Simulation summary

Crystal; Symmetry; Method; Remark; Volume [Å³/atom]; experiment
strontium chromate(VI) (SrCrO4); #88; r2SCAN; -; 13.8; SrCrO4 (P21/c): volume 14.26 Å³/atom (diffraction)
Mo3PtS4Te4; #160; PET-MAD-S 1.6 (machine-learned potential); -; 22.3; -
Rb2NiBr5; #107; r2SCAN; -; 34.4; -
Ba2RhAuN; #123; LDA; -; 23.2; -
Mg5Rh4In; #123; PET-OMat-S (machine-learned potential); -; 16.7; -
La3MnGa3Ge2; #189; MACE-MPA-0 (machine-learned potential); not the ground state; 22.8; -
La2PbI2; #164; optB86b-vdW; -; 40.2; -
Sc3O; #182; SevenNet-0 (machine-learned potential); -; 17.5; -